Computed values

intermetallic RhPdPt$_{2}$ in P4/mmm by GGA-PBE -> atomic volume 15.1 Å³ per atom
Nd3Co11B4 in P6/mmm by r2SCAN meta-GGA -> atomic volume 12.2 Å³ per atom; vs observed: volume 12.37 Å³/atom (diffraction)
CuSe$_{6}$Cl$_{2}$ in P$\bar{1}$ by r2SCAN+rVV10 -> atomic volume 24.9 Å³ per atom
MoO$_{2}$(HPO$_{4}$)·H$_{2}$O in P2$_{1}$/m by r2SCAN+D4 -> atomic volume 11.6 Å³ per atom; vs observed: volume 11.65 Å³/atom (diffraction)
CaHfTa2O8 in P2 by r2SCAN meta-GGA -> atomic volume 12.4 Å³ per atom
calcium zinc nitride (CaZn$_{2}$N$_{2}$) in P$\bar{3}$m1 by r2SCAN meta-GGA -> atomic volume 12.2 Å³ per atom
Mn$_{3}$Fe$_{2}$O$_{2}$F$_{8}$ in Pbcn by r2SCAN+U -> atomic volume 11.9 Å³ per atom
Nb4MoFeB2 in I4/mcm by r2SCAN meta-GGA -> atomic volume 13.8 Å³ per atom
GdSbTe in P4/nmm by r2SCAN+rVV10 -> atomic volume 28.3 Å³ per atom
Mn$_{3}$Si$_{3}$B$_{2}$O$_{12}$ in Ia$\bar{3}$d by r2SCAN+U -> atomic volume 8.9 Å³ per atom
bismuth iron chromium oxide (Bi$_{2}$FeCrO$_{6}$) in Pc by r2SCAN+U -> atomic volume 12.2 Å³ per atom
alpha-NaAsF$_{6}$ by r2SCANh -> atomic volume 13.5 Å³ per atom
Li4YScSi3 in Pm by GGA-PBE -> atomic volume 16.9 Å³ per atom
Cu$_{2}$(CO$_{3}$)Br$_{2}$ in C2 by r2SCAN+rVV10 -> atomic volume 15.6 Å³ per atom
actinium titanium oxide (Ac$_{2}$Ti$_{2}$O$_{7}$) in Cmc2$_{1}$ by r2SCAN meta-GGA -> atomic volume 13.3 Å³ per atom
TlZn$_{3}$PTe$_{3}$ in R3m by r2SCAN+rVV10 -> atomic volume 27.8 Å³ per atom